Simulation summary

Task: estimate the GGA-PBEsol result for trigonal AgAlSe2 (P3m1, no. 156).
Answer: volume 21 Å³ per atom
In the lab, AgAlSe2 (I-42d) shows a volume of 23.83 Å³/atom (diffraction).

Task: estimate the HSE result for tetragonal Cd2ZnSe2Te (I-4m2, no. 119).
Answer: volume 29 Å³ per atom

Q: What does GGA-PBEsol give for tetragonal CaSnTe2 (P4/mmm, no. 123) (biaxial ε_∥ = -3%, (001) plane)?
A: The volume is 29 Å³ per atom.

Task: estimate the r²SCAN result for hexagonal Nb2TiAlC2 (P63mc, no. 186).
Answer: volume 13 Å³ per atom

Q: What does r²SCAN give for monoclinic YLuTi2N2O4 (C2, no. 5)?
A: The volume is 11 Å³ per atom.

Q: What does optB86b-vdW give for cubic Ir4N (Pm-3m, no. 221)?
A: The volume is 13 Å³ per atom.

Q: What does GGA-PBEsol give for rhombohedral BaTiO3 (R3m) (-2.4% uniaxial strain along [1-100])?
A: The volume is 13 Å³ per atom.
Experimentally, unstrained BaTiO3 (R3m) has a volume of 12.83 Å³/atom (diffraction).

Task: estimate the HSE03 result for hexagonal MnCoGe (P63/mmc, no. 194) (ε_[11-20] = +3%, uniaxial).
Answer: volume 14 Å³ per atom